GGA-PBEsol gives α-Sn [Fd-3m] (-0.8% uniaxial strain along [110]) a bulk modulus of 43 GPa. Experiment gives unstrained Sn (α (diamond cubic), Fd-3m) a bulk modulus of 42.6 GPa.
PET-OMAD-S (machine-learned potential) gives AlB2-type MgB2 [P6/mmm] a shear modulus (Hill average) of 121.8 GPa, a Young's modulus (Hill average) of 288.7 GPa, an elastic constant C11 of 442.8 GPa, an elastic constant C12 of 77.43 GPa, an elastic constant C13 of 16.31 GPa and an elastic constant C33 of 305.4 GPa. Experiment gives it a shear modulus of 115.3 GPa (ceramic, resonant ultrasound spectroscopy) and a Young's modulus of 385 GPa (single crystal, 60 mN load, inclusion grains in sintered sample, nanoindentation).
r²SCAN gives Al2PSb [No. 115] (-2% strain applied along the [100] axis) a calculated band gap of 0.72 eV.
GGA-PBEsol gives MoSTe [No. 216] a density of 6.509 g/cm³, a mean distance to the nearest neighbour of 2.505 Å, a lattice constant a of 10.14 Å and a mean distance from the Mo site to its 3 nearest neighbours of 2.350 Å.
r²SCAN predicts that cubic Li3Sb (+1% strain applied along the [111] axis) has an energy relative to the unstrained cell of 0.418 meV/atom and a uniaxial stress, positive in tension of 0.996 GPa.
GGA-PBEsol gives AgAl [No. 194] (remark: doubtful) a resistivity from phonons at 300 K (in the basal plane) of 9.525 μΩ cm, a resistivity from phonons at 300 K (along c) of 10.02 μΩ cm and an electron-phonon coupling constant λ of 0.458.
GGA-PBEsol predicts that CsCl-type AlCo has a density of states within about 0.2 eV of the Fermi level of 0.402 states/eV per atom, a mean Fermi velocity of 2.944 10⁵ m/s, a Drude plasma energy (mean over directions) of 4.030 eV and a resistivity times mean free path, ρλ (mean over directions) of 17.00 10⁻¹⁶ Ω m².
GGA-PBEsol predicts that cubic CdF2 (under biaxial strain of +0.8% in the (001) plane) (remark: doubtful) has a hole mass (harmonic mean over directions) of 2.750 m_e.
GGA-PBEsol gives rock-salt BaS [Fm-3m] a mean electron mass of 0.41 electron masses.
GGA-PBEsol predicts that rock-salt SrSe [Fm-3m] has a volume of 29.9 Å³ per atom. In experiments on it, the volume is 30.23 Å³/atom (diffraction).
GFN1-xTB (tight binding) predicts that C [No. 166] (under biaxial strain of -4.5% in the (0001) plane) has an energy relative to the unstrained cell of 184.4 meV/atom and a mean in-plane stress, positive in tension of -83.60 GPa.
PET-OMAD-S (machine-learned potential) predicts that Rb2IBr [P4/mmm] has a bulk modulus of 12 GPa.
r²SCAN predicts that B6La [No. 221] has a volume of 10.2 Å³ per atom. Experiment gives it a volume of 10.26 Å³/atom (diffraction).
GGA-PBE predicts that CuAlTe2 [I-42d] (remark: without LO-TO splitting) has a top optical phonon of 308 cm⁻¹.
GGA-PBEsol predicts that ZnO [F-43m] (+0.75% biaxial strain in the (001) plane) (remark: without LO-TO splitting) has a top optical phonon of 385 cm⁻¹. When ZnO (P63mc) is measured, the highest zone-centre phonon is 552 cm⁻¹ (the silent B1 mode, at 10 K, by inelastic neutron scattering, on a single crystal).
GGA-PBEsol predicts that rock-salt SSr [No. 225] (under biaxial strain of +4.5% in the (111) plane) has a long-wavelength refractive index (mean over directions) of 2.186 and a birefringence (extraordinary less ordinary index) of -0.025. Measurements on unstrained SSr (Fm-3m) find a refractive index of 2.107 (at 589 nm, 298 K).